Simulation summary

formula	symmetry	case	method	remark	result	observed
post-perovskite MgGeO3	Cmcm	-1% biaxial strain in the (001) plane	DFT-LDA	-	calculated minimum direct band gap 3.082 eV	unstrained MgGeO3 (Pbca): optical gap = 5.68 eV (polycrystal, 295 K, diffuse reflectance)
Ge5SnS5Se	P3m1	P = 6 GPa	HSE06 hybrid DFT	-	calculated VBM–CBM gap 0.0 eV	-
Ag3AuHg2O8	P-1	-	HSE06 hybrid DFT	-	calculated minimum direct band gap 2.006 eV	-
Zr2SSe3	Pmm2	-	rVV10	-	ρ_calc 4.947 g cm⁻³; average nearest-neighbor distance 2.698 Å; unit-cell parameter a 3.702 Å; unit-cell parameter b 12.77 Å; cell length c 6.410 Å; average distance from the Zr site to its 6 nearest neighbors 2.711 Å	-
Ge5S2SeTe2	I4mm	-	mTASK	doubtful	optical absorption threshold at 10 per micron 1.021 eV	-
Cr3Fe5	Cmmm	-	DFT (PBEsol)	doubtful	unit-cell parameter a 6.946 Å; unit-cell parameter b 6.958 Å; cell length c 3.469 Å; ρ_calc 8.621 g cm⁻³; average nearest-neighbor distance 2.440 Å; shortest Cr–X distance (X in the first shell) 2.429 Å	-
HfZrIr2Co2In2	P-4m2	-0.8% biaxial strain in the (001) plane	DFT-LDA	-	average of the two in-plane principal stresses (tension taken as positive) -0.469 GPa	-
orthorhombic Cr2B	-	+1.5% [100] uniaxial strain	r2SCAN meta-GGA	-	longest B–X distance (X = first-shell neighbor) 2.214 Å; average strain perpendicular to the loading direction -0.316 %	-
Mg7S2Se2Te3	R3m	-2.25% biaxial strain in the (11-20) plane, other dimensions held	r2SCAN meta-GGA	-	E_strain 9.913 meV atom⁻¹; average of the two in-plane principal stresses (tension taken as positive) -2.581 GPa	-
HfTi2S6	C2/m	-	rev-vdW-DF2	-	average volume per atom 20 Å3/atom	-
In3GaSe3S	Cm	(100) plane strained biaxially by -1%	HSE06+D3	-	average volume per atom 28 Å3/atom	-
Y2NiZn3	Pmm2	-	optB88-vdW	-	average volume per atom 19 Å3/atom	-
HfTiS4	P-3m1	-	HISS+SOC	-	calculated minimum direct band gap 1.493 eV	-
MnHg3Se4	P-43m	+1% biaxial (111) strain at constant perpendicular cell length	DFT (PBEsol)	-	net magnetic moment μ 0.6 μB/atom	-
hawleyite (CdS)	-	+0.75% [110]/[001] shear strain	r2SCAN+D4	-	reciprocal of the direction-averaged inverse hole effective mass 0.352 m₀; E_strain 0.107 meV atom⁻¹; τ_shear 0.191 GPa	unstrained CdS (wurtzite, zincblende): hole mass = 0.8 m_e (300 K)
Ta7V	R-3m	-	SevenNet-l3i5 (machine-learned potential)	-	lowest zone-center optical phonon frequency (negative if imaginary) 52.41 1/cm	-
Cu2SrSe2	P-3m1	-	WC	-	reciprocal of the direction-averaged inverse hole effective mass 0.174 m₀	-
Cd7S2SeTe4	R3m	-	SevenNet-l3i5 (machine-learned potential)	-	formation energy per atom -0.4 eV atom⁻¹	-
CaMoO3	I4/mcm	-	HSE06 hybrid DFT	doubtful: it includes the strain energy of another functional's geometry	formation energy per atom -2.3 eV atom⁻¹	CaMoO3 (Pnma): formation enthalpy = -296 kcal/mol (298 K)
MgZnLa2Ge2	Immm	-	SOGGA	-	formation energy per atom -0.6 eV atom⁻¹	-
GeSnC	I41md	-	DFT (PBEsol)	doubtful: it relaxed to a cell whose proportions differ from the given one's by over 8%	electronic density of states near the Fermi level (within about 0.2 eV) 0.285 states/eV per atom	-
Pd3Zn8	C2/m	-	DFT (PBEsol)	-	lowest zone-center optical phonon frequency (negative if imaginary) 66.75 1/cm	-
IrPd2NiSi4	Pm	-	vdW-DF3-opt1	-	average volume per atom 14 Å3/atom	-
VRe2	Fd-3m	-	r2SCAN meta-GGA	-	net magnetic moment μ 0.5 μB/atom	-
MoW5Ir4Ni2	Cm	(001) plane strained biaxially by -2.4%	DFT (PBEsol)	-	electronic density of states near the Fermi level (within about 0.4 eV) 0.711 states/eV per atom; E_strain 24.94 meV atom⁻¹; average of the two in-plane principal stresses (tension taken as positive) -12.69 GPa	-
Cu4InSn2Sb	I4/mmm	-	r2SCAN meta-GGA	-	average volume per atom 20 Å3/atom	-
AuCuBi2O2S2	P-4m2	using the AgCuBi2O2S2 cell parameters	HSE06+D3(BJ)	-	calculated minimum direct band gap 1.415 eV; median energy of optical excitations 5.125 eV	-
CaCdC2O6	R-3	-	r2SCAN meta-GGA	-	lowest zone-center optical phonon frequency (negative if imaginary) 94.22 1/cm; direction-averaged optical dielectric constant 2.868; directionally averaged long-wavelength refractive index 1.693; birefringence (ne − no) -0.200	-
TiPtS4	P-3m1	on the lattice of SnPtS4	HSE06+D3	-	calculated VBM–CBM gap 0.9 eV	-
Ag4Hf2Se5S	Pm	-	HSEsol	-	optical absorption threshold at 10 per micron 2.304 eV; power reflection coefficient at 589 nm 31.39 %; refractive index at 589 nm 3.528; extinction coefficient k at 589 nm 0.258; refractive index at 193 nm 1.929; extinction coefficient k at 193 nm 1.616	-
W4Te7Se	Cm	-	DFT-LDA	doubtful: it includes the strain energy of another functional's geometry	formation energy per atom -0.1 eV atom⁻¹	-
Ga4N3P	R3m	at 8 GPa	r2SCAN meta-GGA	-	electronic density of states near the Fermi level (within about 0.2 eV) 0.048 states/eV per atom	-